Simulation summary

Q: What does GGA-PBE give for HfZrTiN3 in Imm2?
A: The electronic DOS in a window of about ±0.2 eV centered on the Fermi energy is 0.378 states/eV per atom.

Q: What does LDA give for CdNa2Se2 in Ibam (remark: doubtful: it includes the strain energy of another functional's geometry)?
A: The formation energy is -0.84 eV/atom.

Q: What does LDA give for SnCe2S5 in Pbam (under biaxial strain of -0.5% in the (100) plane)?
A: The magnetic moment per atom is 0.17 μB per atom.

Task: estimate the GGA-PBEsol result for Sn2Co3Mn3 in Amm2 (under biaxial strain of -2% in the (001) plane).
Answer: computed energy band gap 0.00 eV

Q: What does PET-OMAD-S+D3(BJ) (machine-learned potential) give for BiSb3Se4Te2 in R3m?
A: The min. optical phonon freq. at Γ (imag. as negative) is 26.90 1/cm.

Task: estimate the r²SCAN result for PtPdSi in I-4m2.
Answer: formation energy -0.72 eV/atom

Q: What does GGA-PBEsol give for ordered Ge0.75Si0.25 in Cm?
A: The formation energy is 0.01 eV/atom.

Task: estimate the GGA-PBEsol result for HfBa4O6 in R-3c (under uniaxial strain of +0.5% in the [0001] direction).
Answer: E_strained − E_unstrained 0.216 meV atom⁻¹ and uniaxial stress σ (positive in tension) 0.866 GPa

Task: estimate the SevenNet-l3i5 (machine-learned potential) result for BiKO2 in P63/mmc.
Answer: atomic volume 21.3 A^3/atom
In the lab, BiKO2 (C2/c) shows a volume of 18.92 Å³/atom (diffraction).

Task: estimate the WC result for Cr2F5 in C2/c.
Answer: largest local magnetic moment (spin contribution) 2.922 μB
As measured, it has an ordered moment of 3.59 μB (for Cr, the larger of two sites', assigned to Cr²⁺, at 2 K, by neutron diffraction, on a powder).

Task: estimate the GGA-PBEsol result for Na2PO8Cl in P3 (+3% uniaxial strain along [0001]) (remark: doubtful).
Answer: lattice constant a 5.768 Å and average lateral strain -2.152 %

Q: What does GGA-PBE give for Na2H2SbCl in Pm (at a pressure of 2 GPa)?
A: The volumetric mass density is 2.911 g/cm3, the average nearest-neighbor distance is 2.148 Å, the shortest Na–neighbor distance in the first coordination shell is 2.337 Å, the longest Na bond length in the first coordination shell is 3.250 Å and the change in cell volume is -16.33 %.